Q: What does GW (G0W0 from PBE) give for zincblende aluminum antimonide (+3% (111) biaxial strain, out-of-plane dimension fixed)?
A: The calculated smallest direct gap is 1.550 eV.
Experimentally, unstrained AlSb (zincblende, F-43m) has a smallest direct gap of 2.3 eV (0 K, at zone centre).

Q: What does GW (G0W0 from PBE) give for YAlO3 (yttrium orthoaluminate) (I4/mcm, no. 140)?
A: The calculated smallest direct gap is 5.533 eV.

Task: estimate the HSE06@PBE result for InAlO3 (P63/mmc) (-0.5% biaxial strain in the (0001) plane).
Answer: calculated smallest direct gap 4.381 eV

Task: estimate the HSE06@PBE result for MgHgF4 (Cmmm) (+1.6% biaxial strain in the (100) plane, other dimensions held).
Answer: calculated smallest direct gap 4.321 eV

Task: estimate the GW (G0W0 from PBE) result for TiSiC2 (R3m, no. 160).
Answer: calculated smallest direct gap 1.915 eV

Task: estimate the SCAN result for Hf4Se7Te (Pm) (+2% biaxial strain in the (001) plane).
Answer: calculated smallest direct gap 0.234 eV

Task: estimate the HSE06@PBE result for wurtzite AlP (P63mc).
Answer: calculated smallest direct gap 3.232 eV
As measured, AlP (F-43m) has a smallest direct gap of 3.62 eV.

Q: What does HSE06 give for B2 rubidium bromide?
A: The calculated smallest direct gap is 5.246 eV.
Measurements on RbBr (rock salt, Fm-3m) find a band gap of 7.2 eV (mostly low-temperature values).

Task: estimate the LAK result for In4AlBAs6 (C222, no. 21).
Answer: calculated smallest direct gap 0.658 eV

Task: estimate the HSE06@PBE result for ordered Ga0.75Al0.25Sb (Cm, no. 8).
Answer: calculated smallest direct gap 0.859 eV

Q: What does HSE06@PBE give for CsYHgSe3 (Cmcm, no. 63) (+2% (001) biaxial strain, out-of-plane dimension fixed)?
A: The calculated smallest direct gap is 2.274 eV.
Measurements on unstrained CsYHgSe3 (Cmcm) find a band gap of 2.54 eV (single crystal, (001) face, single-crystal optical absorption).

Task: estimate the PBE result for ordered Zr0.25Ti0.75O2 (P-4m2, no. 115) (+2.4% (001) biaxial strain, out-of-plane dimension fixed).
Answer: calculated smallest direct gap 2.061 eV

Task: estimate the optB88-vdW result for a sheet of ZrSSe.
Answer: calculated smallest direct gap 1.263 eV

Task: estimate the HSEsol result for arsenopyrite iron arsenic sulfide ((100) plane strained biaxially by -3%) (remark: doubtful).
Answer: calculated smallest direct gap 1.759 eV
Measurements on unstrained FeAsS (P21/c) find a band gap of 0.78 eV.

Task: estimate the PBE result for ordered Sc0.25In0.25Al0.5N (Pm, no. 6) ([010] axis strained uniaxially by +3.6%).
Answer: calculated smallest direct gap 2.134 eV

Q: What does PBEsol give for SnPbSTe (R3m, no. 160) (remark: doubtful: the gap is so narrow that the bands may be crossed or inverted)?
A: The calculated smallest direct gap is 0.125 eV.

Q: What does optB88-vdW give for a two-dimensional structure of GeS (germanium monosulfide) (in the GeSe lattice)?
A: The calculated smallest direct gap is 1.838 eV.

Q: What does SCAN give for a two-dimensional structure of Sn2SO (biaxially strained in plane by +1%)?
A: The calculated smallest direct gap is 1.920 eV.

Q: What does HSE06@PBE give for SnSi2Ge3 (Imm2, no. 44) (+1% uniaxial deformation along [001], cell otherwise fixed)?
A: The calculated smallest direct gap is 1.176 eV.

Task: estimate the PBE result for Ca2TiPbO6 (P4/mmm, no. 123).
Answer: calculated smallest direct gap 1.345 eV

Task: estimate the HSE06@PBE result for a sheet of InTe.
Answer: calculated smallest direct gap 2.345 eV

Task: estimate the rev-vdW-DF2 result for ordered W0.25Mo0.75Te2 (Pmm2, no. 25) ([100] axis strained uniaxially by +1%).
Answer: calculated smallest direct gap 0.831 eV

Task: estimate the HSE06 result for BaPbZr2O6 (Pmm2, no. 25).
Answer: calculated smallest direct gap 5.050 eV

Q: What does HSE06 give for Na2Te (Fm-3m)?
A: The calculated smallest direct gap is 2.800 eV.

Task: estimate the LDA result for ordered ZrS1.5Se0.5 (P3m1, no. 156).
Answer: calculated smallest direct gap 0.931 eV

Q: What does PBE give for TeMoO6 (P4/mmm, no. 123) (at p = 5 GPa) (remark: doubtful)?
A: The calculated smallest direct gap is 1.298 eV.

Q: What does PBEsol give for BaSnS2 (P21/c, no. 14) ([010] axis strained uniaxially by +2%)?
A: The calculated smallest direct gap is 1.659 eV.
In experiments on unstrained BaSnS2 (monoclinic, P21/c), the band gap is 2.4 eV.

Q: What does HSE06@PBE give for MgSnZn2O4 (Pm, no. 6)?
A: The calculated smallest direct gap is 2.370 eV.

Q: What does PBEsol give for AlInN2 (Pm) (Pm order with 56% unlike pairs) (remark: doubtful: the cells may differ in a second way, such as a distortion that only some of them made, so their differences needn't come from the stated change)?
A: The calculated smallest direct gap is 1.303 eV.
Measurements on Al0.5In0.5N (alloy, wurtzite, P63mc) find an optical gap of 2.56 eV (film, sputtered on sapphire, degenerate n-type 10^20-10^21 cm-3, Burstein-Moss shifted).

Q: What does HSEsol give for Mg4CdO5 (I4/m) (on the lattice of Mg4ZnO5)?
A: The calculated smallest direct gap is 5.203 eV.

Q: What does PBEsol give for Ba2ZrSnO6 (Fm-3m, no. 225)?
A: The calculated smallest direct gap is 3.673 eV.
In experiments on BaZr0.5Sn0.5O3 (alloy, Pm-3m), the band gap is 4.2 eV (UV-vis diffuse reflectance at room temperature).

Q: What does HSE06@PBE give for KLaHf2O6 (Pmm2, no. 25)?
A: The calculated smallest direct gap is 5.775 eV.